Simulation summary

MgLuAu2Zn2 [P-3m1, #164] / HSE12 / computed band gap E_g: 0.00 eV
RaAl2Br6 [R3, #146] / PET-MAD-S 1.6+D3(BJ) (machine-learned potential) / V/N: 35.4 Å3/atom
ZrTaGa [P4/nmm, #129] / DFT-r2SCAN / E_form: -0.46 eV/atom
BaInFeF6 [P3m1] / SevenNet-0 (machine-learned potential) / V/N: 15.8 Å3/atom
CoNiAgAl [Pmm2, #25] / PET-OMat-S (machine-learned potential) (remark: without LO-TO splitting) / maximum zone-center phonon frequency (no LO-TO splitting): 300 cm-1
Zn4SSe2Te [Cmmm, #65] / DFT-r2SCAN / bulk modulus B_0: 78 GPa
Mg4CdS5 [I-4m2, #119] / DFT-PBEsol / orientationally averaged effective hole mass (harmonic average): 0.746 m_0 / VRH shear modulus G: 17.97 GPa / aggregate Young's modulus Y (VRH): 48.89 GPa / c11: 89.12 GPa / c12: 35.08 GPa
Ba5Ta4O15 [P-3m1], +1.6% uniaxial strain along [1-100] / DFT-PBEsol / lowest optical-branch frequency at the BZ center (negative for an imaginary mode): 57.49 cm-1
VPd2Au [Fmmm, #69] / WC / computed band gap E_g: 0.00 eV
Na2AsPS4 [P1, #1] / DFT (LDA) (remark: doubtful) / orientationally averaged effective hole mass (harmonic average): 0.714 m_0
TiVP [Pmmn] / HSE03 / density of states within about 0.2 eV of the Fermi energy: 0.465 states/eV per atom
NbCoCu4 [F-43m] / DFT-HSE06 (remark: without LO-TO splitting) / maximum zone-center phonon frequency (no LO-TO splitting): 400 cm-1
1T-PdSe2, -1% uniaxial strain parallel to [0001] / DFT (LDA) (remark: without LO-TO splitting) / maximum zone-center phonon frequency (no LO-TO splitting): 232 cm-1 [measured: unstrained PdSe2 (orthorhombic puckered pentagonal layered, Pbca): highest zone-centre phonon 271.5 cm⁻¹ (300 K, Raman)]
In3Al4P4As3 [R3m], at 4 GPa / DFT-HSE06 (remark: without LO-TO splitting) / maximum zone-center phonon frequency (no LO-TO splitting): 480 cm-1
Nb2W3Mo4 [P-3m1, #164], (0001) in-plane biaxial strain of +1% / DFT-r2SCAN / a: 4.536 angstrom / c-axis length: 8.250 angstrom / mass density: 12.66 g/cm³ / average distance from each atom to its closest neighbor: 2.722 angstrom / shortest center-to-vertex distance in the W coordination polyhedron: 2.712 angstrom / distance from tungsten to the furthest atom in its first coordination sphere: 3.197 angstrom
ZrTi2N [Cmmm, #65] / SevenNet-l3i5 (machine-learned potential) / V/N: 15.3 Å3/atom